Calculated properties

[PBE] chalcopyrite silver aluminum diselenide, -4.5% biaxial strain in the (100) plane (remark: without LO-TO splitting): ω_max(Γ) = 361 cm⁻¹
[optB88-vdW] cooperite (platinum monosulfide), -2% biaxial strain in the (001) plane (remark: without LO-TO splitting): ω_max(Γ) = 460 cm⁻¹
[PBE] ZrCo3B2 (P6/mmm), +2% uniaxial strain along [11-20] (remark: without LO-TO splitting): ω_max(Γ) = 659 cm⁻¹
[LDA] L10 NiPt (P4/mmm) (remark: without LO-TO splitting): ω_max(Γ) = 263 cm⁻¹
[PET-OMat-S (machine-learned potential)] cubic Laves phase lanthanum dialuminide (remark: without LO-TO splitting): ω_max(Γ) = 316 cm⁻¹
[PBE] rhombohedral KAsF6 (R-3), -3% uniaxial strain along [11-20] (remark: without LO-TO splitting): ω_max(Γ) = 644 cm⁻¹ [observed: unstrained KAsF6 (R-3): highest zone-centre phonon 703 cm⁻¹ (powder, infrared absorption)]
[LDA] cubic perovskite caesium lead iodide, at 2 GPa (remark: without LO-TO splitting): ω_max(Γ) = 131 cm⁻¹
[PBE] indium(III) arsenide, -2.4% biaxial strain in the (001) plane (remark: without LO-TO splitting): ω_max(Γ) = 206 cm⁻¹ [observed: unstrained InAs (zinc blende, F-43m): highest zone-centre phonon 217.3 cm⁻¹ (300 K, Raman)]
[MACE-MPA-0 (machine-learned potential)] rutile hafnium dioxide (P42/mnm) (remark: without LO-TO splitting): ω_max(Γ) = 749 cm⁻¹ [observed: HfO2 (monoclinic, P21/c): highest zone-centre phonon 774 cm⁻¹ (highest Raman-active mode, Raman spectroscopy)]
[PBEsol] BaMg2P2 (P-3m1) (remark: without LO-TO splitting): ω_max(Γ) = 302 cm⁻¹
[PBEsol] Al3PAsSb (P3m1), +0.75% shear strain between [0001] and [11-20] (remark: without LO-TO splitting): ω_max(Γ) = 425 cm⁻¹
[PET-MAD-S 1.6 (machine-learned potential)] ordered Ge0.5Sn0.5O2 (P21/c), +1.6% biaxial strain in the (001) plane (remark: without LO-TO splitting): ω_max(Γ) = 774 cm⁻¹
[PET-OMAD-S (machine-learned potential)] TiMo7 (P2/m) (remark: without LO-TO splitting): ω_max(Γ) = 275 cm⁻¹
[PBEsol] InScN2 (P3m1) (remark: without LO-TO splitting): ω_max(Γ) = 561 cm⁻¹
[PBE] tetragonal rutile stannic oxide (remark: without LO-TO splitting): ω_max(Γ) = 706 cm⁻¹ [observed: highest zone-centre phonon 777 cm⁻¹ (rutile, single crystal, B2g mode)]
[LDA] zinc-blende BP (F-43m), +3% biaxial strain in the (001) plane, other dimensions held (remark: without LO-TO splitting): ω_max(Γ) = 783 cm⁻¹ [observed: unstrained BP (zinc blende, F-43m): highest zone-centre phonon 794 cm⁻¹ (300 K, Raman scattering)]